NaBa3SiSb (#31) by G0W0 from r2SCAN → computed target G0W0 bandgap for the scissors-shifted spectrum 0.66 eV, computed G₀W₀ quasiparticle band gap 0.66 eV
LaFeAsO (P4/nmm), double counting: following, kelvin: 600 by PBEsol+DMFT at 600 K → magnetic-ion share of the DMFT DOS at the gap edge where that share is smaller (0 if gapless or if a wide band sets the gap) 0.0 %
KH (Fm-3m) by r2SCAN meta-GGA → computed minimum direct band gap 3.89 eV
Pd2InTe (#225) by r2SCAN+rVV10 → ρ_calc 10.02 g/cc, E_hull (compound itself excluded from the hull) 254 meV per atom, cohesive energy 3.76 eV per atom, density of states at the Fermi level 0.56 per eV per atom
TiSiS (#129), compare: mixture by DFT (PBEsol) → volume calculated with the PBEsol functional 14.43 Å³ per atom, formation energy calculated with the PBEsol functional -1.097 eV per atom
phenakite-type Be2GeO4 by r2SCAN, of the electrons alone, at long wavelengths → refraction index 1.727, optical anisotropy Δn 0.018; vs experimental value: refractive index = 1.72 (powder, at 589 nm, in the basal plane, grain immersion in white light)
CdInGaS4 (R3m) by a calculation of effective masses (r2SCAN on HSE06+D3's structure, without spin-orbit coupling) (remark: or more) → largest principal effective mass of holes 50 m0
Zr7Ir3 (#127) by r2SCAN meta-GGA → ρ_calc 9.64 g/cc, cohesive energy 6.75 eV per atom, density of states at the Fermi level 0.672 per eV per atom
CaYRu4Si4 (#123) by r2SCAN meta-GGA → average volume per atom 17 Å³ per atom
Sn3SeS2 (#36) by r2SCAN meta-GGA → ΔHf -0.5 eV per atom
Hg7As6O18 (R32) by HSE06 hybrid DFT → computed Eg^SOC 0.81 eV
KNbO2(OH)2 (#40) by G0W0 from r2SCAN → lowest direct r2SCAN+G0W0 bandgap 4.78 eV, Eg,dir − Eg (G0W0 on r2SCAN) 0.08 eV